## InGaBi2 (R-3m), indium-site cadmium, 1 in every 7 substituted
PBE results
near-Fermi-level density of states (DOS, window half-width ≈ 0.4 eV): 0.583 states/eV per atom

## NaLuS2 (R-3m), sulfur-site arsenic, 1 in every 14 substituted
WC results
M_tot per cell: 0.999 μ_B
max. atomic spin moment ms: 0.494 μ_B

## tetragonal SrTiO3
PBE results
calculated band gap: 2.0 eV
experiment: band gap = 3.26 eV (perovskite, single crystal, 3 K, optical absorption)

## PtNiSi(11-20) surface (P3m1), slab thickness = 3.9 Å
RPBE results
remark: doubtful: it includes the strain energy of another functional's geometry
surface formation energy: 1.6 J m-2

## SrB6(110) surface (Pm-3m), slab thickness = 8.9 Å
r²SCAN results
vacuum work function: 4.9 eV
experiment: SrB6 (Pm-3m): work function = 2.845 eV (polycrystal, thermionic effective work function)

## Li4GeSiS6(010) surface (Cm), slab thickness = 17.7 Å
HSEsol results
EA: 3.3 eV

## Rb3Bi(0001) surface (P63/mmc), slab thickness = 5.8 Å
PBE results
EA: 2.0 eV

## InGaN2 (Pmn21)
LDA results
unit-cell edge length a: 3.314 Å
cell length b: 5.832 Å
cell length c: 5.366 Å
D_calc: 6.807 g/cm^3
nearest-neighbor distance averaged over all atoms: 1.974 Å
average distance from Ga to its 4 nearest neighbors: 1.960 Å

## WMoS3Se (Cm)
PBE results
calculated direct band gap: 1.548 eV

## WMoS3Te (P3m1), tungsten-site antimony (next to 3 S and 3 Te), 1 in every 6 substituted
vdW-DF-cx results
remark: doubtful
M_tot per cell: 0.002 μ_B
max. atomic spin moment ms: 0.001 μ_B

## Ni3Bi4 (C2/m), (001) surface, 16.3 Å film
PBEsol results
near-Fermi-level density of states (DOS, window half-width ≈ 0.2 eV): 0.597 states/eV per atom

## AgO4I (I41/a), (001) surface, 5.8 Å film
PBEsol results
nearest-neighbor distance averaged over all atoms: 1.885 Å
slab thickness between the outermost nuclei: 4.903 Å
minimum distance between any two atoms: 1.791 Å

## L12 Fe3Pt (Pm-3m), (111) surface, 4.2 Å film
r²SCAN results
remark: doubtful: it includes the strain energy of another functional's geometry
surface formation energy: 2.0 J m-2

## NaCl-type RbH(110) surface, slab thickness = 12.6 Å
PBEsol results
ionization energy: 3.1 eV

## CSiO4 (I41md), As substituting for O (1-fold site), 1 in 16
HSEsol results
calculated largest gap near EF: 2.178 eV
calculated gap between the highest occupied and lowest unoccupied levels: 0.389 eV
M_tot per cell: 0.987 μ_B
max. atomic spin moment ms: 0.284 μ_B

## BaIrAgIn2 (I4mm), silver-site palladium, 1 in every 5 substituted
PBEsol results
near-Fermi-level density of states (DOS, window half-width ≈ 0.4 eV): 0.603 states/eV per atom